Simulation summary

compound	space group	system	functional	calculated Eg (direct) [eV]	experiment
BaCa2P2	P-3m1	uniaxial [11-20] strain of +1.5%	MS-PBEl	1.913	-
C5Si4Ti	I-4	-	HSEsol	2.689	-
ordered Hg0.5Zn0.5S	P3m1	-	GW (G0W0@PBE)	1.089	-
zirconia	R-3m	-	HSE06+D3(BJ)	5.780	ZrO2 (monoclinic, P21/c): smallest direct gap = 5.3 eV (electron energy loss spectroscopy)
H4S3SeSr2	Cm	-	GW (G0W0@r2SCAN)	5.611	-
Ba2Se3	I41md	-	HSE06 hybrid DFT	1.647	-
Al3As4In3Sb2	P3m1	3 GPa	HSE06 hybrid DFT	1.089	-
Br4Cs3Fr3H2	C2/m	-	r2SCANh	3.772	-
AlB2InP4	Pmm2	10 GPa	r2SCANh	1.012	-
CdF6MgRb2	Fm-3m	under biaxial strain of +0.75% in the (001) plane	HLE17	6.805	-
Sr4SnS5	I4/mmm	-	DD-RSH-CAM	1.360	-
AlBP2	R3m	4 GPa	HSE06 hybrid DFT	2.533	-